Simulation summary

Crystal, Space group, System, lab value, Functional, Remark, Average volume per atom [Å³/atom]
willemite-II Si3N4, I-43d, at 16 GPa, "Si3N4 (P63/m) at ambient pressure: volume 10.39 Å³/atom (150 K, diffraction)", WC, -, 9.2
AlTiO3, "Pm-3m, No. 221", under an applied pressure of 4 GPa, -, DFT (PBEsol), -, 10.9
Fe2Co, "R32, No. 155", -1.5% isotropic strain within the (0001) plane, -, PET-MAD-S 1.6 (machine-learned potential), -, 9.6
Mg3Cd3Zn2O8, "Pmm2, No. 25", -, -, SevenNet-l3i5 (machine-learned potential), -, 11.3
InAlO3, "Imma, No. 74", +2% isotropic strain within the (010) plane, -, DFT (PBE), -, 10.6
Zn3In2Si3N8, "Pm, No. 6", -, -, DFT (PBEsol), -, 11.6
PbTiO3, Amm2, -2% biaxial strain in the (100) plane, unstrained PbTiO3 (P4mm): volume 12.63 Å³/atom (diffraction), MACE-MPA-0 (machine-learned potential), -, 12.8
NbO2, C2/m, -, NbO2 (I41/a): volume 11.68 Å³/atom (diffraction), DFT (PBE), -, 13.7
NbRu3O8, "Cmmm, No. 65", -3% [100] uniaxial strain, -, revPBE, -, 11.1
Hf2TiSiO8, "I-4m2, No. 119", -1% isotropic strain within the (001) plane, -, DFT-LDA, -, 11.0
Hf2ZrTiO8, "P-42m, No. 111", -, -, DFT-LDA, -, 10.4
FeNi2TeO6, "R3, No. 146", -2% isotropic strain within the (0001) plane, -, PET-OMat-S (machine-learned potential), not the ground state, 10.8
lithium oxide (Li2O), "Pn-3m, No. 224", -, Li2O (Fm-3m): volume 8.22 Å³/atom (diffraction), DFT (PBEsol), -, 11.9
Al3In, "I4/mmm, No. 139", +1% isotropic strain within the (001) plane, -, RPBE, "doubtful: the k-mesh, or the interpolation on it, may be too coarse", 19.8
Mo3SnS4Se4, Pmm2, -, -, GFN1-xTB (tight binding), doubtful: it relaxed to a cell whose proportions differ from the given one's by over 8%, 19.1
Si5C4Ge, "R3m, No. 160", under an applied pressure of 8 GPa, -, PET-OMat-S (machine-learned potential), -, 11.8